G0W0 with spin-orbit coupling gives Sb2Se2S [R-3m] a calculated band gap E_g of 0.25 eV. In the lab, Sb2Se2S (alloy, Pnma) shows a band gap of 1.25 eV (nanostructure, optical absorption). DFT-r2SCAN gives Ga2Al4O9 [P-3c1] a calculated band gap E_g of 5.56 eV. DFT-HSE06 predicts that Li5GaGe2O8 [P2_1] has a calculated band gap E_g of 5.04 eV. DD-r2SCANH with spin-orbit coupling predicts that RbK2ScV2O8 [P-3m1] has a calculated band gap E_g of 6.17 eV. DFT-HSE06 gives CsOsRe2Se4Cl3 [Cc] a calculated band gap E_g of 2.68 eV. HSE06+D3 gives Cu2HgSnTe4 [I-42m] a calculated band gap E_g of 0.53 eV. DFT-HSE06 predicts that Ho4O4S3 [Amm2] (remark: 4f levels left out) has a calculated band gap E_g of 3.02 eV. DFT-HSE06 gives Rb2CuTaS4 [Fddd] a calculated band gap E_g of 3.41 eV. DFT-HSE06 predicts that Sr2GdMoO6 [P2_1/c] has a calculated band gap E_g of 1.11 eV. DFT-HSE06 gives Ra3Er2O5Cl2 [I4/mmm] (remark: 4f levels left out) a calculated band gap E_g of 5.25 eV. r2SCAN+rVV10 gives PtIn15Se16S8 [Cm] a calculated band gap E_g of 0.83 eV. DFT-HSE06 predicts that Ge3TeSe2 [P3m1] has a calculated band gap E_g of 0.65 eV. DD-r2SCANH gives thortveitite (Sc2Si2O7) [C2/m] a calculated band gap E_g of 8.09 eV. DFT-HSE06 gives Ga2SnO4 [Ama2] a calculated band gap E_g of 4.17 eV. DD-RSH-CAM with spin-orbit coupling predicts that NaInSe2 [I-42d] has a calculated band gap E_g of 3.04 eV. G0W0 with spin-orbit coupling predicts that VSbO4 [Pbcn] has a calculated band gap E_g of 3.63 eV.